DFT results

MgCd₂SeTe₂ in P3m1 by GGA-PBEsol → incompressibility 42 GPa
L10 iron platinum in P4/mmm by AM05 → magnetic moment 1.61 μB/atom; vs measured: net moment 1.7 μB/atom
NbWN₂Br₂ in P6̄m2 by PET-OMat-S (machine-learned potential) (remark: without LO-TO splitting) → highest Γ-point phonon frequency 542 cm⁻¹
niobium titanium vanadium sulfide (Nb₂TiVS₈) in Cm, +3% (001) biaxial strain by r²SCAN → DOS within ~0.4 eV of EF 0.373 states/eV per atom, spin polarisation in the vicinity of the Fermi level 40.35 %, maximum spin magnetic moment on a single atom 1.688 μB
ScAlN2 in Cm, -1.5% biaxial strain in the (010) plane, other dimensions held by GGA-PBE → calculated direct gap Eg,dir 3.406 eV
In₂B₄N₃P₃ in Amm2, at 4 GPa by HSE06@PBE (remark: doubtful: the step to a band edge, which was taken from another method's bands, may not hold here) → calculated direct gap Eg,dir 0.996 eV
CaZrO₂S in P4/mmm by MACE-MPA-0 (machine-learned potential) → shear modulus (VRH average) 41.07 GPa, E_VRH 104.7 GPa, C11 267.3 GPa, C12 70.07 GPa, C13 33.55 GPa, C33 62.66 GPa
Li₅SbO₅ in C2/m, uniaxial strain ∥ [001]: +3% by PBE+D3 (remark: doubtful) → directional harmonic mean hole mass ⟨1/mh*⟩⁻¹ 2.114 m_e
AuSbCl2I2 in P3m1, at 3 GPa by PBE+D4 → DOS within ~0.2 eV of EF 0.535 states/eV per atom
HfVCSi in R3m, at 10 GPa by LAK → DOS within ~0.2 eV of EF 0.450 states/eV per atom, mean carrier speed at the Fermi energy 4.019 10⁵ m/s, spin polarisation in the vicinity of the Fermi level 7.34 %, maximum spin magnetic moment on a single atom 0.674 μB
manganese platinum antimonide (MnPtSb) in F4̄3m by GGA-PBE → minimum optical phonon frequency ω_min at the Γ point (imaginary modes negative) 161.0 cm⁻¹
SnSi2GeS8 in P2 by GGA-PBEsol → E_f -0.47 eV/atom